Calculated properties

1. Al2SSe2 (I4_1md, No. 109), neutral sulfur vacancy (V(S)), calculated in a cell of 30 atoms: LDA computed widest gap near the Fermi level 1.196 eV, computed gap between filled and empty levels 1.196 eV
2. Sr2CrN3 (P-1, No. 2), barium replacing strontium (Ba(Sr)) (site 1 of 2), 1 out of 12: DD-RSH-CAM+SOC computed widest gap near the Fermi level 2.768 eV, computed gap between filled and empty levels 2.768 eV
3. wolframite-type nickel molybdate: r²SCAN0 (remark: not the ground state) computed widest gap near the Fermi level 4.023 eV, computed gap between filled and empty levels 4.023 eV, largest spin moment on one atom 1.772 μB [observed: band gap = 1.7 eV (polycrystal, 295 K, optical reflectance edge); NiMoO4 (C2/m): ordered moment = 1.62 μB (for Ni, 1.5 K, neutron powder diffraction)]
4. ordered Hf0.25Zr0.75S1.5Se0.5 (P2/m, No. 10): r²SCAN+rVV10 computed widest gap near the Fermi level 0.816 eV, computed gap between filled and empty levels 0.816 eV
5. cubic zinc peroxide, copper replacing zinc (Cu(Zn)), 1 out of 16: PBEsol+SOC computed widest gap near the Fermi level 1.575 eV, computed gap between filled and empty levels 0.000 eV [observed: ZnO2 (Pa-3): band gap = 4.6 eV (nanostructure, optical absorption)]
6. Pb2SnSeTe2 (P3m1, No. 156), neutral selenium-on-tellurium antisite defect (Se(Te)) (next to 3 Pb and 3 Sn), calculated in a cell of 24 atoms: HSE06 computed widest gap near the Fermi level 0.600 eV, computed gap between filled and empty levels 0.600 eV
7. TiGeTe4 (Cmc2_1, No. 36), selenium replacing tellurium (Se(Te)) (site 4 of 4), 1 out of 24: rev-vdW-DF2 computed widest gap near the Fermi level 0.203 eV, computed gap between filled and empty levels 0.203 eV
8. ordered Cd0.25Zn0.75S0.75Se0.25 (Amm2, No. 38): PBEsol computed widest gap near the Fermi level 1.038 eV, computed gap between filled and empty levels 1.038 eV